kotulskite (PdTe): calculated and measured properties

### Formation energy
| source | value | notes |
|---|---|---|
| DFT-PBE | -0.351 eV/atom | calculated |
| DFT-PBEsol | -0.379 eV/atom | calculated |
| SOGGA | -0.394 eV/atom | calculated |
| PET-OMat-S (machine-learned potential) | -0.367 eV/atom | calculated |
| the RPA on formation and cohesion (on PBEsol's orbitals) | -0.35 eV/atom | calculated |
| r2SCAN+rVV10 | -0.36 eV/atom | calculated |
| SevenNet-l3i5 (machine-learned potential) | -0.368 eV/atom | calculated |
| the RPA on formation and cohesion (on r2SCAN's orbitals) | -0.34 eV/atom | calculated |
| PET-MAD-S 1.6 (machine-learned potential) | -0.362 eV/atom | calculated |
| WC | -0.382 eV/atom | calculated |
| SCAN+rVV10 | -0.421 eV/atom | calculated |
| DFT (LDA) | -0.386 eV/atom | calculated |
| hybrid DFT (HSE06) | -0.476 eV/atom | calculated |
| DFT (r2SCAN) | -0.351 eV/atom | calculated |
| lab | -37.7 kJ/mol, or -0.195 eV/atom | formation enthalpy, kotulskite, 298.15 K |
| lab | -39 kJ/mol, or -0.2 eV/atom | formation enthalpy, 298 K |

### Lattice constant c
| source | value | notes |
|---|---|---|
| DFT-PBEsol | 5.612 Å | calculated |
| DFT (r2SCAN) | 5.74 Å | calculated |
| DFT-PBE | 5.732 Å | calculated |
| lab | 5.67 Å | NiAs type |
| lab | 5.66 Å | NiAs type, composition may deviate from nominal |
| lab | 5.673 Å | hexagonal NiAs-type, 300 K, powder XRD |
| lab | 5.672 Å | NiAs type, 298 K |

### Cohesive energy
| source | value | notes |
|---|---|---|
| the RPA on formation and cohesion (on PBEsol's orbitals) | 3.19 eV/atom | calculated |
| DFT-PBE | 3.41 eV/atom | calculated |
| r2SCAN+rVV10 | 3.84 eV/atom | calculated |
| the RPA on formation and cohesion (on r2SCAN's orbitals) | 3.24 eV/atom | calculated |
| DFT (r2SCAN) | 3.54 eV/atom | calculated |
| lab | 626 kJ/mol, or 3.24 eV per atom | heats of formation |